Formula	Space group	Case	Theory	Remark	Result	experimental value
AgTaNb2W4	C2/m	-	rev-vdW-DF2	doubtful: it includes the strain energy of another functional's geometry	energy of formation 0.21 eV/atom	-
tetragonal Y3AgAuIn	No. 139	-	DFT-r2SCAN	-	energy of formation -0.65 eV/atom	-
tetragonal BaGa4Al3	No. 123	-	r2SCAN+SOC	-	density of states within about 0.2 eV of the Fermi level 0.260 states/eV per atom	-
monoclinic Co2Ir2Ni	No. 8	-	DFT-r2SCAN	-	mean distance from Ir to its 12 nearest neighbours 2.600 Å; mean distance from Co to its 12 nearest neighbours 2.593 Å	-
ScAuAg2	P4mm	-	DFT-PBEsol	-	energy of formation -0.38 eV/atom	-
Cs6Te2SeS	P3	-	r2SCAN+SOC	-	energy of formation -1.22 eV/atom	-
NiC2N2SeS	Cm	+3% uniaxial strain along [010]	HISS	-	net moment 0.29 μB/atom	-
tetragonal HfZr2NbN4	No. 139	-	PET-OMat-S (machine-learned potential)	without LO-TO splitting	top optical phonon 511 cm-1	-
hexagonal Mo3AsP2	No. 190	-	DFT-PBEsol	-	longitudinal speed of sound in a polycrystal 7.061 km/s; transverse speed of sound in a polycrystal 4.038 km/s; elastic Debye temperature 545.3 K	-
MoB2	Pmmn	-	r2SCAN+SOC	-	volume 9.5 Å³/atom	MoB2 (P6/mmm): volume = 8.14 Å³/atom (diffraction)
orthorhombic NiCuIn	No. 74	-	DFT-PBEsol	-	density of states within about 0.2 eV of the Fermi level 0.422 states/eV per atom; shear modulus (Hill average) 50.37 GPa; Young's modulus (Hill average) 131.6 GPa; Drude plasma energy (mean over directions) 4.132 eV; resistivity times mean free path, ρλ (mean over directions) 15.45 10⁻¹⁶ Ω m²; Poisson's ratio (Hill average) 0.306	-
half-Heusler HfIrSb	-	-	vdW-DF2	-	volume 22.8 Å³/atom	-
tetragonal BeCd3Te4	No. 121	-	PET-OMAD-S (machine-learned potential)	-	shear modulus (Hill average) 17.58 GPa; Young's modulus (Hill average) 46.46 GPa; elastic constant C11 58.69 GPa; elastic constant C12 34.93 GPa; elastic constant C13 36.34 GPa; elastic constant C33 57.55 GPa	-
Pb3Sn3Se2Te4	C2/m	-	HISS	-	computed band gap 0.53 eV	-
orthorhombic Pb3CdTe4	No. 47	-1% (001) biaxial strain	DFT-PBEsol	-	energy relative to the unstrained cell 1.831 meV/atom; mean in-plane stress, positive in tension -0.937 GPa	-
trigonal V2W	No. 164	-	DFT-HSE06	-	density of states within about 0.2 eV of the Fermi level 0.925 states/eV per atom; mean Fermi velocity 4.020 10⁵ m/s	-